compound  space group  system  functional  result  lab value
TaTe4  P4/mcc, No. 124  -  DFT (PBEsol)  unit cell dimension a 6.488 angstrom; c-axis lattice parameter 6.773 angstrom; crystallographic density Dx 8.053 g/cm3; mean NN distance 2.861 angstrom; average nearest-neighbor distance around Ta (CN = 8) 2.861 angstrom  a = 6.51, c = 6.81 Å (powder X-ray diffraction)
WVS2Se2  P3m1  Bi substituting for W, 1 in 4  PBE+D3(BJ)  unit cell dimension a 3.323 angstrom; c-axis lattice parameter 12.00 angstrom; average nearest-neighbor distance at the 6-coordinate dopant site 2.704 angstrom; atomic volume change ΔΩ/Ω0 5.272 %  -
SnGe13Si2  P3m1, No. 156  -  DFT (PBE)  unit cell dimension a 4.076 angstrom; c-axis lattice parameter 26.80 angstrom  -
Pb3SnTe4  P4/mmm, No. 123  -  DFT (PBEsol)  unit cell dimension a 4.520 angstrom; c-axis lattice parameter 12.79 angstrom  -
BiAsSeTe2  R3m, No. 160  -  PBE+D3(BJ)  unit cell dimension a 4.119 angstrom; c-axis lattice parameter 28.82 angstrom; crystallographic density Dx 7.272 g/cm3; mean NN distance 2.918 angstrom; average interlayer distance d 9.606 angstrom  -
Ga2AlP2Sb  Imm2  Pb substituting for Ga (next to 2 P and 2 Sb), under -2.25% of biaxial strain in the (001) plane ({001} on the underlying tetragonal axes), 1 in 10  DFT (PBEsol)  unit cell dimension a 3.920 angstrom; b lattice parameter 3.922 angstrom; c-axis lattice parameter 17.72 angstrom; average nearest-neighbor distance at the 4-coordinate dopant site 2.752 angstrom; atomic volume change ΔΩ/Ω0 1.841 %  -
MgCd2ZnS4  Pm, No. 6  -  DFT (r2SCAN)  unit cell dimension a 6.598 angstrom; b lattice parameter 4.025 angstrom; c-axis lattice parameter 6.991 angstrom; β angle of the conventional unit cell 90.05 deg  -
GeSi2N4  Cc, No. 9  antimony at the silicon position (Sb(Si)) (site 1 of 2), site fraction 1/8  DFT (PBE)  unit cell dimension a 6.636 angstrom; b lattice parameter 9.552 angstrom; c-axis lattice parameter 5.813 angstrom; average nearest-neighbor distance at the 4-coordinate dopant site 2.120 angstrom; atomic volume change ΔΩ/Ω0 5.022 %  -